Computed values

Na2SnH5F (I4mm) by SevenNet-0 (machine-learned potential) (remark: doubtful: it relaxed to a cell whose proportions differ from the given one's by over 8%; without LO-TO splitting) -> top zone-centre optical mode 1528 1/cm
orthorhombic CO$_2$ (Pnma, #62), under 1 GPa pressure by rev-vdW-DF2 (remark: doubtful: the differences between the cells may be largely numerical noise or rounding; without LO-TO splitting) -> top zone-centre optical mode 2338 1/cm [experiment: CO2 (alpha-CO2 (cubic), Pa-3): highest zone-centre phonon 2344 cm⁻¹ (film, 65 K, infrared transmission spectroscopy)]
rhombohedral RbLi2AsCl6 (R-3) by PBEsol (remark: without LO-TO splitting) -> top zone-centre optical mode 338 1/cm
monoclinic Si$_2$H$_2$Cl$_4$ (P2$_1$/c, #14), under 3 GPa pressure by HSE06+D3 (remark: without LO-TO splitting) -> top zone-centre optical mode 2337 1/cm
triclinic C$_4$H$_5$N$_3$Se (P$\bar{1}$, #2), under 4.5 GPa pressure by r²SCAN+D3(BJ) (remark: doubtful; without LO-TO splitting) -> top zone-centre optical mode 3255 1/cm
orthorhombic ordered BiSe$_{0.2}$S$_{0.8}$ (Immm, #71) by LDA (remark: without LO-TO splitting) -> top zone-centre optical mode 221 1/cm
monoclinic Pb$_4$Zn$_4$Se$_2$Te$_3$S$_3$ (Pm, #6) by PET-OMAD-S (machine-learned potential) (remark: without LO-TO splitting) -> top zone-centre optical mode 300 1/cm
rhombohedral LaNiO$_2$ (R$\bar{3}$m, #166) by MACE-MPA-0 (machine-learned potential) (remark: without LO-TO splitting) -> top zone-centre optical mode 644 1/cm
VCo5Cu2 (I4/mmm) by SevenNet-0 (machine-learned potential) (remark: without LO-TO splitting) -> top zone-centre optical mode 233 1/cm
tetragonal Sr$_2$Zn$_3$Ga$_4$Si (P$\bar{4}$m2, #115) by PET-MAD-S 1.6 (machine-learned potential) (remark: without LO-TO splitting) -> top zone-centre optical mode 276 1/cm
trigonal PbV$_2$O$_6$ (P$\bar{3}$1m, #162) by CHGNet 0.3.0 (machine-learned potential) (remark: without LO-TO splitting) -> top zone-centre optical mode 759 1/cm
tetragonal YMn2SnSi (yttrium manganese tin silicide) (I4mm) by MACE-MPA-0 (machine-learned potential) (remark: not the ground state; without LO-TO splitting) -> top zone-centre optical mode 299 1/cm